{"formula": "B3 HfN", "experimental value": "HfN (Fm-3m): volume 11.53 Å³/atom (diffraction)", "xc": "LAK", "V/N [Å³ per atom]": 14.9}
{"formula": "ordered Sc0.75In0.25N", "sg": "C2/m", "case": "(001)-plane biaxial strain: +2.25%", "xc": "DFT (PBE)", "V/N [Å³ per atom]": 12.3}
{"formula": "Ga3Al2InN3P3", "sg": "P31m", "case": "-1.5% biaxial strain in the (11-20) plane", "xc": "MS2", "V/N [Å³ per atom]": 15.8}
{"formula": "Sr2Mn7F18", "sg": "P-1", "xc": "PBE+U", "V/N [Å³ per atom]": 14.4}
{"formula": "Y2O3", "sg": "P-42_1c", "case": "(110)-plane biaxial strain: +0.8%", "experimental value": "unstrained Y2O3 (Ia-3): volume 14.87 Å³/atom (diffraction)", "xc": "CHGNet 0.3.0 (machine-learned potential)", "V/N [Å³ per atom]": 18.8}
{"formula": "Na2Cd2CTe", "sg": "Pmm2", "xc": "PET-OMat-S (machine-learned potential)", "V/N [Å³ per atom]": 25.7}
{"formula": "cubic TlBr", "sg": "Pm-3m", "experimental value": "volume 31.52 Å³/atom (diffraction)", "xc": "MACE-MPA-0 (machine-learned potential)", "V/N [Å³ per atom]": 34.1}
{"formula": "InGaAs2", "sg": "R3m", "case": "-4.5% biaxial strain in the (0001) plane", "xc": "PET-OMAD-S+D3(BJ) (machine-learned potential)", "V/N [Å³ per atom]": 23.2}
{"formula": "α-quartz SiO2", "sg": "P3221", "experimental value": "volume 12.56 Å³/atom (diffraction)", "xc": "MACE-MPA-0+D3(BJ) (machine-learned potential)", "V/N [Å³ per atom]": 12.6}
{"formula": "HfZr2GeO8", "sg": "C222", "xc": "MACE-MPA-0+D3(BJ) (machine-learned potential)", "V/N [Å³ per atom]": 13.5}
{"formula": "diamond (C)", "case": "(001)-plane biaxial strain: +3%", "experimental value": "unstrained C (Fd-3m): volume 5.67 Å³/atom (diffraction)", "xc": "DFT-LDA", "V/N [Å³ per atom]": 5.8}
{"formula": "Ti2InC MAX phase", "case": "+0.75% axial strain in the [11-20] direction", "xc": "DFT (PBEsol)", "V/N [Å³ per atom]": 14.7}
{"formula": "zinc blende MgS", "experimental value": "MgS (Fm-3m): volume 17.61 Å³/atom (diffraction)", "xc": "DFT (PBE)", "V/N [Å³ per atom]": 23.1}
{"formula": "Au4C3", "sg": "R-3m", "xc": "DFT (PBEsol)", "V/N [Å³ per atom]": 14.1}
{"formula": "TlSe-type In0.5Ga0.5Se", "sg": "I4/mcm", "case": "(100)-plane biaxial strain: -1.5%", "xc": "r2SCAN meta-GGA", "V/N [Å³ per atom]": 25.6}
{"formula": "BaSn2Bi2", "sg": "P-3m1", "xc": "LAK", "V/N [Å³ per atom]": 41.3}
{"formula": "ordered In0.75Al0.25P", "sg": "R3m", "xc": "DFT (PBEsol)", "V/N [Å³ per atom]": 24.1}
{"formula": "HfWN2", "sg": "P-6m2", "case": "-1.5% uniaxial strain along [1-100]", "xc": "DFT (PBEsol)", "V/N [Å³ per atom]": 10.8}
{"formula": "ordered W0.25Mo0.75S2", "sg": "Pmm2", "case": "(010)-plane biaxial strain: -2%", "xc": "GFN1-xTB (tight binding)", "remark": "doubtful: it relaxed to a cell whose proportions differ from the given one's by over 8%", "V/N [Å³ per atom]": 17.0}
{"formula": "MgZn3O4", "sg": "P3m1", "case": "+1% biaxial strain in the (11-20) plane", "xc": "rigid-ion Morse (force field)", "V/N [Å³ per atom]": 11.8}
{"formula": "Ti3C2Ge", "sg": "P63/mmc", "xc": "DFT (PBEsol)", "V/N [Å³ per atom]": 12.0}
{"formula": "Pb2TiTaO6", "sg": "P4/mmm", "xc": "DFT (PBE)", "V/N [Å³ per atom]": 13.2}
{"formula": "Sr2TiNbO6", "sg": "P4/mmm", "case": "(100)-plane biaxial strain: +0.8%", "xc": "DFT (PBEsol)", "V/N [Å³ per atom]": 12.5}
{"formula": "Ce3Tl", "sg": "Pm-3m", "xc": "DFT (PBEsol)", "V/N [Å³ per atom]": 26.1}